moganite (SiO2) (C2/c): calculated and measured properties

### Volume
| source | value | notes |
|---|---|---|
| Vashishta (force field) | 12.8 Å³/atom | calculated |
| DFT-PBEsol | 13.03 Å³/atom | calculated |
| HSE12s | 13.31 Å³/atom | calculated |
| PBEsol+D3(BJ) | 11.27 Å³/atom | calculated |
| SevenNet-0 (machine-learned potential) | 13.87 Å³/atom | calculated |
| non-SCC DFTB (tight binding) | 12.55 Å³/atom | calculated |
| DFT (LDA) | 11.53 Å³/atom | calculated |
| DFT-HSE06 | 13.46 Å³/atom | calculated |
| DFT-r2SCAN | 12.65 Å³/atom | calculated |
| Tersoff (force field) | 14.09 Å³/atom | calculated |
| SevenNet-l3i5 (machine-learned potential) | 13.86 Å³/atom | calculated |
| DFT-PBE | 13.71 Å³/atom | calculated |
| SCAN+rVV10 | 12.18 Å³/atom | calculated |
| PET-MAD-S 1.6 (machine-learned potential) | 12.66 Å³/atom | calculated |
| lab | 12.67 Å³/atom | 298 K, diffraction |